crystal  space group  case  functional  remark  result  observed
Ca₃AlGa₂Si₂NbO₁₄  C2, No. 5  -0.5% [100] uniaxial strain  TASK  -  calculated bandgap 4.87 eV  -
Y₂Sc₃In₂N₇  R3m, No. 160  biaxially strained by -3% in the (0001) plane  PET-OMat-S (machine-learned potential)  without LO-TO splitting  highest optical phonon frequency at Γ 627 cm-1  -
ordered In₀.₂₅Ga₀.₂₅Al₀.₅P  P-4m2, No. 115  -  DFT-r2SCAN  without LO-TO splitting  highest optical phonon frequency at Γ 462 cm-1  -
TiV₂MoO₆  R3, No. 146  -  PET-OMat-S (machine-learned potential)  without LO-TO splitting  highest optical phonon frequency at Γ 625 cm-1  -
In₂AlP₂As  I-4m2, No. 119  biaxially strained by +0.8% in the (001) plane  DFT-r2SCAN  -  strain perpendicular to the (001) plane -0.867 %  -
CaIrFeGe₂  F222, No. 22  -  DFT-PBEsol  doubtful: it relaxed to a cell whose proportions differ from the given one's by over 8%  electronic density of states near the Fermi level (within about 0.4 eV) 0.691 states/eV per atom; spin polarization near EF -41.33 %; maximum local spin moment 0.885 Bohr magnetons  -
NaBaAs  F-43m, No. 216  -  CAM-B3LYP  -  calculated bandgap 4.04 eV  -
B₃PAsSb  Imm2, No. 44  pressurized to 6 GPa  vdW-DF  -  average volume per atom 14.6 Å³ per atom  -
BaRhAs2  R-3m  -  SevenNet-0 (machine-learned potential)  doubtful: it relaxed to a cell whose proportions differ from the given one's by over 8%  average volume per atom 23.2 Å³ per atom  -
C54 titanium digermanide  Fddd, No. 70  biaxially strained by +1% in the (100) plane  DFT-r2SCAN  without LO-TO splitting  highest optical phonon frequency at Γ 297 cm-1  -
In2SSe2  Cm  -  r2SCAN+rVV10  -  calculated direct band gap 0.695 eV  -
ordered In₀.₅Al₀.₅N  Pmn2₁, No. 31  +1.6% [010] uniaxial strain  r2SCAN+D3(BJ)  -  calculated bandgap 1.40 eV  In0.5Al0.5N (alloy, wurtzite, P63mc): optical gap 2.56 eV (film, sputtered on sapphire, degenerate n-type 10^20-10^21 cm-3, Burstein-Moss shifted)
Sc₂MnAuC  P4/mmm, No. 123  pressurized to 6 GPa  MACE-MPA-0 (machine-learned potential)  not the ground state  lowest optical-branch frequency at the BZ center (negative for an imaginary mode) 66.98 cm-1  -
SrLuO₄  Cm, No. 8  -  DFT-PBEsol  doubtful: a missing or small moment may come from starting with too little spin, or none  lowest optical-branch frequency at the BZ center (negative for an imaginary mode) 100.4 cm-1  -
CuAu-type NbIr  -  -  vdW-DF-cx  -  average volume per atom 15.8 Å³ per atom  volume 15.68 Å³/atom (diffraction)
ordered Cd₀.₂₅Mg₀.₇₅Te  Pmm2, No. 25  -  evGW0@r2SCAN  -  calculated bandgap 3.32 eV  Cd0.25Mg0.75Te (alloy, F-43m): band gap 2.8 eV (film)
ordered Cs₀.₇₅Rb₀.₂₅Br₀.₇₅I₀.₂₅  Amm2, No. 38  -  AM05  -  enthalpy of formation -1.98 eV/atom  -
ordered La₃As₁.₅P₀.₅  Cm, No. 8  -  DFT-r2SCAN  -  electronic density of states near the Fermi level (within about 0.4 eV) 0.771 states/eV per atom; maximum zone-centre vibrational frequency of the computational cell 246.0 cm-1; alloy formation enthalpy from the P-3m1 parent compounds La₃P₂ and La₃As₂ 1.666 meV/atom  -
Ag₄SnSb  P4/mmm, No. 123  biaxially strained by +1.5% in the (110) plane  DFT-r2SCAN  -  strain perpendicular to the (110) plane -2.122 %  -
Ga₅Al₂As₄Sb₃  R3m, No. 160  -  DFT-r2SCAN  -  average volume per atom 25.4 Å³ per atom  -
Ag₃PdNi  P2/m, No. 10  pressurized to 16 GPa  EAM (force field)  without LO-TO splitting  highest optical phonon frequency at Γ 265 cm-1  -
HfSc₃Ta₄Ga₄  I4mm, No. 107  -4.5% strain along the [100] axis, no transverse cell relaxation  DFT-PBEsol  -  lowest optical-branch frequency at the BZ center (negative for an imaginary mode) 35.24 cm-1  -
YInF₄  C2/c, No. 15  -  DFT-PBEsol  -  calculated direct band gap 2.851 eV  -
K₂MgH₃F  Immm, No. 71  pressurized to 1.5 GPa  BLYP  -  calculated direct band gap 4.238 eV  -